First-principles data

Crystal	Space group	System	expt.	Functional	Remark	Result
YGaTe₂ (yttrium gallium telluride)	R-3m	-	-	r2SCAN+rVV10	-	mass per unit volume 5.60 g/cm^3; E_hull (compound itself excluded from the hull) 92 meV atom⁻¹; E_coh 4.16 eV/atom
LaHoO2Te	P4/nmm	-	-	DFT-r2SCAN	4f levels left out	calculated E_gap 1.98 eV
KAgTe	P63/mmc	element: Ag	-	PBEsol, harmonic	-	lowest ω_opt(Γ) (PBEsol, negative if imaginary) 37 cm-1; PBEsol wavenumber of the highest mode at q = 0 with no LO-TO correction 147 cm-1; PBEsol frequency of the softest cell-doubling mode (negative values denote imaginary modes) 25 cm-1; most negative phonon frequency (PBEsol, 0 if no imaginary modes) 0 cm-1; ω_max (PBEsol phonons) 165 cm-1; average phonon frequency (PBEsol) 93 cm-1
gamma-CuI	F-43m	temperature: 250	-	Boltzmann equation in r2SCAN+rVV10	-	isotropic average of the lattice thermal conductivity tensor at 250 K (Boltzmann transport, r2SCAN meta-GGA) 7.14 W m⁻¹ K⁻¹
PtCuB (platinum copper boride)	R3m	-	-	r2SCAN+rVV10	-	magnetization M 0.00 μB/atom
SeO₂	P2₁2₁2₁	-	SeO2 (P42/mbc): volume 14.65 Å³/atom (173 K, diffraction)	DFT-r2SCAN	-	mean atomic volume 15.4 Å3/atom
AsTeI	R3m	-	-	r2SCAN+rVV10	-	mass per unit volume 5.66 g/cm^3; E_hull (compound itself excluded from the hull) -28 meV atom⁻¹; E_coh 2.46 eV/atom
ICl₃	P-1	-	-	DFT-r2SCAN	-	optical dielectric constant 4.01
As₂Se₃	R-3m	-	As2Se3 (amorphous): optical gap 1.76 eV (298 K, Tauc gap)	DFT-HSE06	-	calculated E_gap 0.63 eV
Y₂O₂(O₂)	P2₁/c	-	-	r2SCAN+rVV10	-	mean atomic volume 12.8 Å3/atom
NaCaLaF₆ (sodium calcium lanthanum fluoride)	P3	temperature: 300	-	DFT-r2SCAN	-	4-phonon to total scattering rate ratio for heat-carrying modes (phonon BTE, r2SCAN, 300 K) 9 %
Ti₄ZnInC₂ (titanium zinc indium carbide)	P-6m2	-	-	DFT-r2SCAN	-	heat of formation -0.69 eV/atom
LiBaAgS2	P3m1	-	-	r2SCAN+rVV10	-	mean atomic volume 23.1 Å3/atom
Ta₂O₃Cl₄	Pnma	-	-	DD-r2SCANH with spin-orbit coupling	-	calculated E_gap 5.35 eV
Ti-Mo-Ga compound Ti₂MoGa	Fm-3m	-	-	DFT-r2SCAN	-	heat of formation -0.38 eV/atom
ordered LiMg₀.₅Zn₀.₅Sb	I-42d	-	-	DFT-r2SCAN	-	maximum eigenvalue of the hole effective-mass tensor 0.37 m_0; hole DOS mass 1.33 m_0; splitting between the top two valence bands at the VBM 0.00 eV; smallest energy separation to the next band among states near the valence band maximum 0.00 eV
Cu2PtBr6	P-31m	-	-	r2SCAN+rVV10	-	mean atomic volume 22.6 Å3/atom
Li3Au3GeSb2	Imm2	-	-	DFT-r2SCAN	-	lowest plasma energy E_p over electric-field directions 5.27 eV; flat-surface solar absorptance 27 %; Q_LSP (−ε′/ε″) at 633 nm 2.36; 633 nm reflectivity 81 %; T_vis (daylight, 10 nm thick film) 63 %; 633 nm reflectivity contrast between light polarizations 2 points
TaN (tantalum nitride)	P-62m	-	linear thermal expansion coefficient 3.2 10⁻⁶/K (ε, hexagonal)	a learned potential, quasi-harmonic to first order, on a structure that the potential relaxed and DFT didn't	-	linear thermal expansion coefficient α_c at 300 K calculated with a machine learning interatomic potential 5.2 ppm/K
Er-Zn-Ga compound ErZn₂Ga₂	I4/mmm	-	-	DFT-r2SCAN	-	heat of formation -0.49 eV/atom
ZrCuSi (zirconium copper silicide)	P4/nmm	-	-	DFT-r2SCAN	-	heat of formation -0.71 eV/atom
Tl₂SrCl₄ (thallium strontium chloride)	I4/mmm	-	-	r2SCAN+rVV10	-	min. optical phonon freq. 44 cm-1; phonon ω_max 205 cm-1
Y-Cd-Pb compound YCdPb	I4/mmm	-	-	DFT-r2SCAN	-	magnetization M 0.00 μB/atom
LiAl₂VN₄ (lithium aluminum vanadium nitride)	Pmn2₁	-	-	DFT-r2SCAN	-	calculated E_gap 2.77 eV